DFT results

Crystal & Symmetry & System & Functional & Average volume per atom [Å³ per atom] & experimental value \\
\hline
tetragonal NbSiC$_2$ & P$\bar{4}$m2 & - & MACE-MPA-0 (machine-learned potential) & 12.2 & - \\
rhombohedral ordered MgSi$_{0.5}$Ge$_{0.5}$O$_3$ & R3 & - & PET-OMAD-S (machine-learned potential) & 9.3 & - \\
trigonal HfW$_3$Al$_2$C$_2$ & P3m1 & - & DFT-PBEsol & 13.7 & - \\
1T-lithium titanium disulfide & P$\bar{3}$m1 & +0.8% biaxial strain in the (11-20) plane & DFT-PBEsol & 15.4 & unstrained LiTiS2 (P-3m1): volume = 16.03 Å³/atom (diffraction) \\
rosiaite-type lead metaantimonate & - & - & vdW-DF-cx & 15.2 & volume = 14.54 Å³/atom (diffraction) \\
monoclinic ordered CdTe$_{0.5}$Se$_{0.5}$ & Cm & - & DFT-PBEsol & 31.1 & - \\
TaGa3 & I4/mmm & - & optB88-vdW & 16.3 & volume = 16.05 Å³/atom (diffraction) \\
rock-salt tin monotelluride & - & - & DFT-PBEsol & 31.0 & volume = 31.55 Å³/atom (diffraction) \\
Mg2Si & Fm-3m & -0.8% biaxial strain in the (001) plane & DFT-PBEsol & 20.8 & unstrained Mg2Si (Fm-3m): volume = 21.22 Å³/atom (diffraction) \\
cubic SrF2 & Fm-3m & -1.6% biaxial strain in the (001) plane & DFT (LDA) & 15.0 & unstrained SrF2 (Fm-3m): volume = 16.26 Å³/atom (diffraction) \\
fcc Ir & Fm-3m & - & GFN1-xTB (tight binding) & 15.2 & volume = 14.15 Å³/atom (diffraction) \\
cubic boron monoarsenide & F$\bar{4}$3m & at 2.5 GPa & PBE+D3 & 13.5 & BAs (F-43m) at ambient pressure: volume = 13.63 Å³/atom (diffraction) \\
rhombohedral magnesium germanium nitride (MgGeN$_2$) & R$\bar{3}$m & +1.6% uniaxial strain along [0001] & PET-OMAD-S (machine-learned potential) & 9.6 & - \\
K8Te3Se & Pm-3m & - & DFT-PBEsol & 42.3 & - \\
CdS & Cmc21 & - & PET-OMAD-S (machine-learned potential) & 24.8 & CdS (F-43m): volume = 24.81 Å³/atom (diffraction) \\
B2 CaCd & - & - & DFT (LDA) & 25.4 & - \\
D022 TiAl3 & I4/mmm & at 6 GPa & PET-OMAD-S (machine-learned potential) & 14.8 & - \\
ceria (cerium(IV) oxide) & Fm$\bar{3}$m & +1% biaxial strain in the (001) plane & LAK & 14.0 & unstrained CeO2 (Fm-3m): volume = 13.19 Å³/atom (295 K, diffraction) \\
wolfram (W) & - & - & DFT (LDA) & 15.4 & volume = 15.85 Å³/atom (298 K, diffraction) \\
tetragonal K$_2$HCl & P4/mmm & - & PET-OMAD-S (machine-learned potential) & 27.9 & - \\
indium(III) phosphide (InP) & - & - & Vashishta (force field) & 25.3 & volume = 25.27 Å³/atom (diffraction) \\
antifluorite dilithium telluride & - & -1.2% uniaxial strain along [111] & DFT-PBEsol & 22.2 & unstrained Li2Te (Fm-3m): volume = 22.93 Å³/atom (diffraction) \\
rock-salt strontium sulphide & - & - & MACE-MPA-0 (machine-learned potential) & 27.8 & volume = 27.26 Å³/atom (diffraction) \\
cubic Li$_8$Se$_3$O & Pm$\bar{3}$m & - & DFT-PBE & 15.4 & - \\
α-tantalum metal & - & -1.5% biaxial strain in the (001) plane & EAM (force field) & 17.8 & unstrained Ta (Im-3m): volume = 18.06 Å³/atom (diffraction) \\
WC-type NbN & P-6m2 & - & PBE+rVV10L & 10.9 & volume = 10.44 Å³/atom (diffraction) \\
AlB2-type niobium diboride & - & -0.5% uniaxial strain along [0001] & WC & 9.1 & - \\
monoclinic silicon dioxide (SiO$_2$) & Cc & - & Vashishta (force field) & 14.4 & volume = 14.74 Å³/atom (diffraction) \\
cubic perovskite caesium calcium fluoride & Pm$\bar{3}$m & - & r2SCAN+rVV10 & 18.2 & - \\
211 MAX phase vanadium aluminium carbide & - & at 9 GPa & PET-MAD-S 1.6 (machine-learned potential) & 11.2 & - \\
HfScCo4Si4 & Cmmm & - & DFT-PBEsol & 13.1 & - \\
AlB2-type yttrium diboride & P6/mmm & - & PET-OMat-S (machine-learned potential) & 12.1 & volume = 11.98 Å³/atom (diffraction) \\